Within PET-OMat-S (machine-learned potential), Bi substituting for Te (site 2 of 2) in Mg4S3Te [Pm] (1 in 4) is found to have a substitutional energy of 2.39 eV.
Within PBE+D3(BJ), Bi4S3Te3 [No. 12] is found to have an atomic volume of 30.3 Å³ per atom.
GaInO3 [No. 155] was studied in DFT-PBE (remark: doubtful: it includes the strain energy of another functional's geometry), where its formation energy from the elements equals -1.58 eV atom⁻¹.
An isolated sheet of boron nitride (BN) [No. 42] (2-layer stack) was studied in rev-vdW-DF2, where its energy of cleavage equals 0.37 J m⁻².
The neutral Al_In defect in ScInAl2N4 [No. 10] (32-atom supercell, elemental reference states) was studied in r2SCAN+rVV10 (remark: doubtful: it includes the strain energy of another functional's geometry), where its E_form equals -2.71 eV.
The neutral v_O defect (next to 2 Fe and 1 Sb) in ferric antimonate (FeSbO4) [No. 65] (24 atoms per supercell) was studied in DFT-PBEsol, where its average nearest-neighbor outward relaxation at the defect site equals -0.140 Å and its largest displacement magnitude among host-lattice atoms equals 0.627 Å.
Within DFT-PBEsol, the neutral v_Mo defect (site 1 of 3) in WMo3SeTe7 [No. 156] (36 atoms per supercell) is found to have a net spin magnetisation per cell of 0.000 μB and a maximum local spin moment of 0.000 μB.
Within DFT-PBE, ReCoP [No. 62] is found to have a Debye temperature (elastic) of 418.8 K.
HgFeAl4S8 [No. 216] was studied in DFT (LDA), where its density of states within about 0.4 eV of the Fermi energy equals 0.216 states/eV per atom, its spin polarisation near the Fermi level equals -99.35 % and its maximum local spin moment equals 3.436 μB.
Within DFT-PBEsol, the N_O defect (site 2 of 3) in NbTi3O8 [No. 65] (x_N = 6.25%) is found to have a unit-cell parameter a of 6.552 Å, a unit-cell edge length b of 6.598 Å, a lattice constant c of 5.954 Å, an average bond length at the dopant site (3 nearest neighbors) of 1.925 Å and a volume change per atom of 0.153 %.
Within DFT-PBEsol, θ-tantalum(III) nitride(11-20) [No. 187] (film thickness 8.8 Å) is found to have a specific surface energy of 3.46 J m⁻².
The (010) surface of Ta2O5 [Pmmn] (13.0 Å film) was studied in DFT (r2SCAN), where its theoretical VBM–CBM gap equals 1.44 eV. When bulk Ta2O5 (phase not stated) is measured, the band gap is 4.0 eV (approximate).
CoCu [C2/m] was studied in PET-OMat-S (machine-learned potential), where its formation energy from the elements equals 0.17 eV atom⁻¹.
An isolated sheet of MgZnSn6O8 was studied in DFT-PBEsol, where its avg. NN distance r_NN equals 2.096 Å, its vertical height h between the lowest and highest atoms equals 2.404 Å, its unit-cell parameter a equals 7.727 Å, its unit-cell edge length b equals 15.14 Å, its mean Mg–neighbor distance (4 nearest neighbors) equals 1.987 Å and its mean Zn–neighbor distance (4 nearest neighbors) equals 1.989 Å.
Within PBE+D3, an isolated sheet of BiSbSeTe2 [No. 160] (3-layer stack) is found to have a theoretical VBM–CBM gap of 0.29 eV.
The neutral Sb_Ni defect in La2NiZnSb4 [No. 115] (32-atom supercell, elemental reference states) was studied in DFT (r2SCAN) (remark: doubtful: it includes the strain energy of another functional's geometry), where its E_form equals 2.47 eV.
Al2NP(11-20) [No. 166] (film thickness 9.4 Å) was studied in DFT (r2SCAN), where its density of states within about 0.2 eV of the Fermi energy equals 0.091 states/eV per atom.
Within optB88-vdW, CuAl3 [No. 164] is found to have a density of states within about 0.4 eV of the Fermi energy of 0.336 states/eV per atom.
Ag2GeS3 [Cmc21] was studied in HSE06@PBE, where its theoretical E_g (direct) equals 1.680 eV. As measured, Ag2GeS3 (Cmc21) has a smallest direct gap of 2.13 eV (powder, UV-vis diffuse reflectance).
Within DFT (LDA), an isolated sheet of 6H-cadmium diiodide [No. 164] (1-layer) is found to have a conduction band minimum below the vacuum level of 4.03 eV.
The neutral Al_As defect in aluminium arsenide (AlAs) (32 atoms per supercell) was studied in MS2, where its net spin magnetisation per cell equals 2 μB and its maximum local spin moment equals 0.158 μB.
Within DFT-PBEsol, the neutral v_Fe defect (8-fold site) in Fe3Co2Al [No. 123] (24 atoms per supercell) is found to have a density of states within about 0.4 eV of the Fermi energy of 0.795 states/eV per atom, a spin polarisation near the Fermi level of -47.82 %, a net spin magnetisation per cell of 37.52 μB and a maximum local spin moment of 2.721 μB.
Within DFT-PBEsol, V2SbTeS [No. 11] is found to have a density of states within about 0.2 eV of the Fermi energy of 0.568 states/eV per atom.
The neutral v_Cl defect in PbHCl [No. 194] (24 atoms per supercell) was studied in DFT-PBEsol, where its average nearest-neighbor outward relaxation at the defect site equals -0.081 Å and its largest displacement magnitude among host-lattice atoms equals 0.231 Å.
The neutral N_i defect in TaNbN2 [No. 187] (32 atoms per supercell) was studied in DFT-PBE, where its density of states within about 0.4 eV of the Fermi energy equals 0.149 states/eV per atom.
Cu2CoO3(100) [No. 59] (film thickness 5.7 Å) was studied in LDA+U (remark: not the ground state), where its net magnetic moment μ equals 0.50 μ_B/atom.
Within DFT (r2SCAN), a neutral N vacancy (next to 3 Si) in Ge3Si3N8 [P31c] (28-atom cell) (remark: doubtful) is found to have a net spin magnetisation per cell of 1 μB.
The Lu_Sr defect in cubic strontium titanium trioxide (x_Lu = 12.5%) was studied in DFT-PBE, where its unit-cell parameter a equals 3.927 Å, its average bond length at the dopant site (12 nearest neighbors) equals 2.692 Å and its volume change per atom equals -0.732 %.
The Co_Fe defect (site 3 of 4) in Fe3Ni2 [No. 123] (x_Co = 16.7%) was studied in DFT-PBEsol, where its unit-cell parameter a equals 2.436 Å, its lattice constant c equals 18.12 Å, its average bond length at the dopant site (12 nearest neighbors) equals 2.450 Å and its volume change per atom equals -0.440 %.
Within r2SCAN+SOC, the neutral v_Si defect (site 4 of 4) in ZrTiSi4 [No. 38] (30 atoms per supercell) is found to have a density of states within about 0.4 eV of the Fermi energy of 0.281 states/eV per atom.
Ca2TeSe [No. 123] was studied in PET-MAD-S 1.6 (machine-learned potential), where its atomic volume equals 29.5 Å³ per atom.
Within DFT-PBE, Ga5AlSb3P3 [Cm] is found to have a D_calc of 4.610 g/cc, an avg. NN distance r_NN of 2.466 Å, a unit-cell parameter a of 21.43 Å, a unit-cell edge length b of 4.140 Å, a lattice constant c of 7.182 Å and a conventional unit-cell parameter β of 109.5 deg.